Simulation summary

compound & space group & system & functional & remark & highest-frequency Γ mode without LO–TO splitting [cm-1] & observed \\
\hline
AgInAsCl & P3m1 & +2% biaxial strain in the (0001) plane & PET-MAD-S 1.6 (machine-learned potential) & without LO-TO splitting & 229 & - \\
rhombohedral antimony & - & +1.5% biaxial strain in the (0001) plane & GGA-PBEsol & without LO-TO splitting & 132 & unstrained Sb (rhombohedral beta-phase (grey arsenic type), R-3m): highest zone-centre phonon = 149.2 cm⁻¹ (Raman spectroscopy) \\
IrPtNi$_2$Si$_4$ & Pm & - & PET-OMat-S (machine-learned potential) & without LO-TO splitting & 407 & - \\
fluorite thoria & - & - & r²SCAN+D3(BJ)-ATM & without LO-TO splitting & 454 & highest zone-centre phonon = 466 cm⁻¹ (by Raman spectroscopy, on a single crystal) \\
L12 Ag3Au & Pm-3m & - & optB88-vdW & without LO-TO splitting & 166 & - \\
Na$_2$PO$_8$I & P3 & - & WC & without LO-TO splitting & 1000 & - \\
4H-zinc sulphide & P6$_3$mc & +3% shear strain between [11-20] and [1-100] & GGA-PBEsol & without LO-TO splitting & 338 & unstrained ZnS (F-43m): highest zone-centre phonon = 277.5 cm⁻¹ (16 K, Raman scattering) \\
rutile-type ZrO2 & P42/mnm & - & rigid-ion Morse (force field) & without LO-TO splitting & 929 & ZrO2 (monoclinic, P21/c): highest zone-centre phonon = 757 cm⁻¹ (highest Raman-active mode, Raman spectroscopy) \\
wurtzite indium(III) antimonide & - & -1% biaxial strain in the (10-10) plane & GGA-PBE & without LO-TO splitting & 170 & unstrained InSb (F-43m): highest zone-centre phonon = 184.8 cm⁻¹ \\
Cu$_3$S$_2$Se & P3m1 & - & PET-MAD-S 1.6 (machine-learned potential) & without LO-TO splitting & 329 & - \\
TiAu$_2$ & I4/mmm & +0.8% biaxial strain in the (001) plane & MACE-MPA-0 (machine-learned potential) & without LO-TO splitting & 200 & - \\
YIn$_5$N$_6$ & P$\bar{3}$m1 & - & LDA & without LO-TO splitting & 591 & - \\
hafnium orthosilicate & Cmmm & +1.2% biaxial strain in the (100) plane & GGA-PBE & without LO-TO splitting & 814 & unstrained HfSiO4 (I41/amd): highest zone-centre phonon = 1022 cm⁻¹ (powder, Raman spectroscopy) \\
B2 cobalt aluminide & Pm$\bar{3}$m & +1% biaxial strain in the (001) plane & PET-OMat-S (machine-learned potential) & without LO-TO splitting & 320 & - \\
ordered Sn$_{0.5}$Ge$_{0.5}$ & F$\bar{4}$3m & at 6 GPa & r²SCAN & without LO-TO splitting & 263 & - \\
barium sulfite & P2$_1$/m & - & SevenNet-0 (machine-learned potential) & without LO-TO splitting & 886 & - \\